Q: What does r²SCAN+rVV10 give for In2 S4 Te1 [I4/m, #87]?
A: The lattice thermal conductivity along a at 300 K by the Boltzmann equation in r2SCAN is 3.97 W/(m K), the lattice thermal conductivity along b at 300 K by the Boltzmann equation in r2SCAN is 3.97 W/(m K), the lattice thermal conductivity along c at 300 K by the Boltzmann equation in r2SCAN is 4.54 W/(m K), the free path beyond which half of the heat is carried at 300 K by the Boltzmann equation in r2SCAN is 49.6 nm, the mean lattice thermal conductivity with one isotope of each element at 300 K by the Boltzmann equation in r2SCAN is 4.18 W/(m K) and the share of the heat-carrying phonons' scattering that is by four-phonon collisions at 300 K by the Boltzmann equation in r2SCAN is 10.0 %.

Q: What does DFT (r2SCAN) give for antiperovskite Ca$_{3}$SnO [Pm$\bar{3}$m, #221]?
A: The lattice thermal conductivity along a at 300 K by the Boltzmann equation in r2SCAN is 6.97 W/(m K), the lattice thermal conductivity along b at 300 K by the Boltzmann equation in r2SCAN is 6.97 W/(m K), the lattice thermal conductivity along c at 300 K by the Boltzmann equation in r2SCAN is 6.97 W/(m K), the free path beyond which half of the heat is carried at 300 K by the Boltzmann equation in r2SCAN is 13.1 nm, the mean lattice thermal conductivity with one isotope of each element at 300 K by the Boltzmann equation in r2SCAN is 7.15 W/(m K) and the share of the heat-carrying phonons' scattering that is by four-phonon collisions at 300 K by the Boltzmann equation in r2SCAN is 10.2 %.
As measured, Ca3SnO (Pm-3m) has a thermal conductivity of 1.7 W/(m K) (polycrystal, doped, 290 K, four-contact measurement).

Task: estimate the DFT (r2SCAN) result for Cu2CdSnSeS3 [Cm].
Answer: lattice thermal conductivity along a at 300 K by the Boltzmann equation in r2SCAN 5.80 W/(m K), lattice thermal conductivity along b at 300 K by the Boltzmann equation in r2SCAN 5.00 W/(m K), lattice thermal conductivity along c at 300 K by the Boltzmann equation in r2SCAN 5.08 W/(m K), free path beyond which half of the heat is carried at 300 K by the Boltzmann equation in r2SCAN 166.5 nm, mean lattice thermal conductivity with one isotope of each element at 300 K by the Boltzmann equation in r2SCAN 5.22 W/(m K) and share of the heat-carrying phonons' scattering that is by four-phonon collisions at 300 K by the Boltzmann equation in r2SCAN 19.2 %

Q: What does r²SCAN+rVV10 give for ordered GaSe$_{0.75}$S$_{0.25}$ [P6$_{3}$mc, #186]?
A: The lattice thermal conductivity along a at 300 K by the Boltzmann equation in r2SCAN is 25.20 W/(m K), the lattice thermal conductivity along b at 300 K by the Boltzmann equation in r2SCAN is 25.20 W/(m K), the lattice thermal conductivity along c at 300 K by the Boltzmann equation in r2SCAN is 0.94 W/(m K), the free path beyond which half of the heat is carried at 300 K by the Boltzmann equation in r2SCAN is 108.5 nm, the mean lattice thermal conductivity with one isotope of each element at 300 K by the Boltzmann equation in r2SCAN is 18.09 W/(m K) and the share of the heat-carrying phonons' scattering that is by four-phonon collisions at 300 K by the Boltzmann equation in r2SCAN is 9.0 %.

Task: estimate the DFT (r2SCAN) result for B4 Cr1 Pr1 [Pbam, #55] (remark: without scattering by electrons or spins; metallic, and in good metals electrons carry most of the heat; the lattice part leaves out scattering by electrons, so may be too high).
Answer: lattice thermal conductivity along a at 300 K by the Boltzmann equation in r2SCAN 28.70 W/(m K), lattice thermal conductivity along b at 300 K by the Boltzmann equation in r2SCAN 25.79 W/(m K), lattice thermal conductivity along c at 300 K by the Boltzmann equation in r2SCAN 44.64 W/(m K), mean lattice thermal conductivity with one isotope of each element at 300 K by the Boltzmann equation in r2SCAN 33.91 W/(m K) and lattice thermal conductivity in its best direction at 300 K by the Boltzmann equation in r2SCAN 44.64 W/(m K)

Q: What does DFT (r2SCAN) give for cobalt manganite [I4$_{1}$/amd, #141] (remark: without scattering by electrons or spins)?
A: The lattice thermal conductivity along a at 300 K by the Boltzmann equation in r2SCAN is 17.27 W/(m K), the lattice thermal conductivity along b at 300 K by the Boltzmann equation in r2SCAN is 17.27 W/(m K), the lattice thermal conductivity along c at 300 K by the Boltzmann equation in r2SCAN is 10.64 W/(m K), the mean lattice thermal conductivity with one isotope of each element at 300 K by the Boltzmann equation in r2SCAN is 15.06 W/(m K) and the lattice thermal conductivity in its best direction at 300 K by the Boltzmann equation in r2SCAN is 17.27 W/(m K).

Q: What does DFT (r2SCAN) give for chalcopyrite CuBSe2 [I-42d]?
A: The lattice thermal conductivity along a at 300 K by the Boltzmann equation in r2SCAN is 6.92 W/(m K), the lattice thermal conductivity along b at 300 K by the Boltzmann equation in r2SCAN is 6.92 W/(m K), the lattice thermal conductivity along c at 300 K by the Boltzmann equation in r2SCAN is 7.93 W/(m K), the free path beyond which half of the heat is carried at 300 K by the Boltzmann equation in r2SCAN is 100.3 nm, the mean lattice thermal conductivity with one isotope of each element at 300 K by the Boltzmann equation in r2SCAN is 7.52 W/(m K) and the share of the heat-carrying phonons' scattering that is by four-phonon collisions at 300 K by the Boltzmann equation in r2SCAN is 7.0 %.

Q: What does r²SCAN+rVV10 give for Al1 As1 S1 Zn1 [R3m, #160]?
A: The lattice thermal conductivity along a at 300 K by the Boltzmann equation in r2SCAN is 19.67 W/(m K), the lattice thermal conductivity along b at 300 K by the Boltzmann equation in r2SCAN is 19.67 W/(m K), the lattice thermal conductivity along c at 300 K by the Boltzmann equation in r2SCAN is 18.41 W/(m K), the free path beyond which half of the heat is carried at 300 K by the Boltzmann equation in r2SCAN is 191.1 nm, the mean lattice thermal conductivity with one isotope of each element at 300 K by the Boltzmann equation in r2SCAN is 19.87 W/(m K) and the share of the heat-carrying phonons' scattering that is by four-phonon collisions at 300 K by the Boltzmann equation in r2SCAN is 11.6 %.

Q: What does DFT (r2SCAN) give for Hf2 N4 Zr1 [Cmcm, #63]?
A: The lattice thermal conductivity along a at 300 K by the Boltzmann equation in r2SCAN is 19.64 W/(m K), the lattice thermal conductivity along b at 300 K by the Boltzmann equation in r2SCAN is 9.60 W/(m K), the lattice thermal conductivity along c at 300 K by the Boltzmann equation in r2SCAN is 8.22 W/(m K), the free path beyond which half of the heat is carried at 300 K by the Boltzmann equation in r2SCAN is 18.3 nm, the mean lattice thermal conductivity with one isotope of each element at 300 K by the Boltzmann equation in r2SCAN is 12.64 W/(m K) and the share of the heat-carrying phonons' scattering that is by four-phonon collisions in r2SCAN at 300 K is 10.8 %.

Q: What does DFT (r2SCAN) give for SrTa8O14 [Pbam]?
A: The lattice thermal conductivity along a at 300 K by the Boltzmann equation in r2SCAN is 4.03 W/(m K), the lattice thermal conductivity along b at 300 K by the Boltzmann equation in r2SCAN is 5.34 W/(m K), the lattice thermal conductivity along c at 300 K by the Boltzmann equation in r2SCAN is 6.07 W/(m K), the free path beyond which half of the heat is carried at 300 K by the Boltzmann equation in r2SCAN is 58.4 nm, the mean lattice thermal conductivity with one isotope of each element at 300 K by the Boltzmann equation in r2SCAN is 5.21 W/(m K) and the share of the heat-carrying phonons' scattering that is by four-phonon collisions at 300 K by the Boltzmann equation in r2SCAN is 11.8 %.

Q: What does DFT (r2SCAN) give for Lu2 O6 W1 [P4$_{2}$/mnm, #136]?
A: The lattice thermal conductivity along a at 300 K by the Boltzmann equation in r2SCAN is 10.72 W/(m K), the lattice thermal conductivity along b at 300 K by the Boltzmann equation in r2SCAN is 10.72 W/(m K), the lattice thermal conductivity along c at 300 K by the Boltzmann equation in r2SCAN is 11.82 W/(m K), the free path beyond which half of the heat is carried at 300 K by the Boltzmann equation in r2SCAN is 42.0 nm, the mean lattice thermal conductivity with one isotope of each element at 300 K by the Boltzmann equation in r2SCAN is 11.16 W/(m K) and the share of the heat-carrying phonons' scattering that is by four-phonon collisions at 300 K by the Boltzmann equation in r2SCAN is 7.5 %.

Task: estimate the DFT (r2SCAN) result for F8 Ra1 Y2 [C2/m, #12].
Answer: lattice thermal conductivity along a at 300 K by the Boltzmann equation in r2SCAN 2.94 W/(m K), lattice thermal conductivity along b at 300 K by the Boltzmann equation in r2SCAN 2.45 W/(m K), lattice thermal conductivity along c at 300 K by the Boltzmann equation in r2SCAN 3.36 W/(m K), free path beyond which half of the heat is carried at 300 K by the Boltzmann equation in r2SCAN 12.2 nm, mean lattice thermal conductivity with one isotope of each element at 300 K by the Boltzmann equation in r2SCAN 2.89 W/(m K) and share of the heat-carrying phonons' scattering that is by four-phonon collisions at 300 K by the Boltzmann equation in r2SCAN 7.0 %